Computed values

zincblende CdS (F-43m), +1.5% isotropic strain within the (111) plane by DFT-PBE (remark: without LO-TO splitting) -> highest Γ-point phonon frequency 211 1/cm [experiment: CdS (F-43m): highest zone-centre phonon 246 cm⁻¹ (film, 4.1 nm, 100 K, in situ resonant Raman)]
Ga5AlAs6 (P3m1), -1.2% biaxial strain in the (0001) plane by GFN1-xTB (tight binding) -> volume 23.3 Å³/atom
Ca2SSe (P-6m2) by DFT-PBEsol -> volume 29.3 Å³/atom
NaLiClBr (R3m), under an applied pressure of 1.5 GPa by DFT (LDA) -> theoretical electronic band gap 4.68 eV
NbTi<sub>3</sub>O<sub>8</sub> (P2/m), +4.5% shear, axes [010] and [001] by PET-OMAD-S (machine-learned potential) -> strain energy 7.121 meV per atom, shear stress component 4.738 GPa
ZrSnSe4 (I-4) by PBE0@PBE -> theoretical lowest direct bandgap 2.658 eV
WC-type ZrS by AM05 -> theoretical electronic band gap 0.00 eV [experiment: ZrS (NaCl type, Fm-3m): band gap 0 eV (a metal, no gap)]
Nb9Mn2Ni2Ge (I4/mcm) by DFT-PBE -> E<sub>f</sub> -0.15 eV atom⁻¹
WMo<sub>3</sub>S<sub>6</sub>Se<sub>2</sub> (P3m1), +3% isotropic strain within the (0001) plane by GFN1-xTB (tight binding) (remark: doubtful: it relaxed to a cell whose proportions differ from the given one's by over 8%) -> strain energy 17.92 meV per atom, mean in-plane stress σ<sub>∥</sub> (positive = tensile) 5.088 GPa
ZrSi<sub>2</sub>N<sub>4</sub> (Pm), +2% axial strain along [100] at fixed cross-section by PBE0 -> theoretical electronic band gap 3.91 eV
SrPbSiGeO<sub>6</sub> (Pmmm) by HSE06+D3(BJ) -> theoretical lowest direct bandgap 2.808 eV
SrEuCuO<sub>4</sub> (I4mm) by PW91+U -> net magnetization 0.86 Bohr magnetons per atom
TiPtP<sub>2</sub>Cl<sub>2</sub> (P2/m) by MACE-MPA-0 (machine-learned potential) -> volume 20.2 Å³/atom
CaF<sub>2</sub> (Fm-3m), +2% isotropic strain within the (001) plane by DFT-PBE -> softest optical mode frequency at q = 0 (negative if unstable) 209.2 1/cm
Cu<sub>2</sub>InAlO<sub>4</sub> (P-3m1) by DFT-PBE (remark: without LO-TO splitting) -> highest Γ-point phonon frequency 719 1/cm
ThDy (Pm-3m) by DFT-r2SCAN (remark: not the ground state) -> volume 32.3 Å³/atom
Sc<sub>2</sub>In<sub>3</sub>BN<sub>6</sub> (Cm) by PET-OMat-S (machine-learned potential) -> softest optical mode frequency at q = 0 (negative if unstable) -308.4 1/cm
GaAl (Aem2) by PBE+D3(BJ) -> density of states within about 0.2 eV of the Fermi energy 0.158 states/eV per atom
Rb<sub>2</sub>CaZnF<sub>6</sub> (P4/mmm) by rSCAN -> theoretical electronic band gap 5.76 eV
TlCuMnN<sub>2</sub> (P-4m2) by BLYP -> net magnetization 0.54 Bohr magnetons per atom
La<sub>2</sub>FeGaO<sub>6</sub> (R-3) by DFT-PBE (remark: not the ground state) -> E<sub>f</sub> -2.49 eV atom⁻¹
MgZn<sub>5</sub>O<sub>6</sub> (P31m), +2% isotropic strain within the (10-10) plane by DFT (LDA) -> theoretical electronic band gap 1.23 eV
InCuSnBi (P3m1) by DFT-PBE -> E<sub>f</sub> 0.08 eV atom⁻¹
L10 CoNi, under an applied pressure of 5 GPa by DFT-r2SCAN -> net magnetization 1.27 Bohr magnetons per atom [experiment: Co0.5Ni0.5 (alloy, fcc, Fm-3m) at ambient pressure: saturation moment per atom 1.173 μB (298 K)]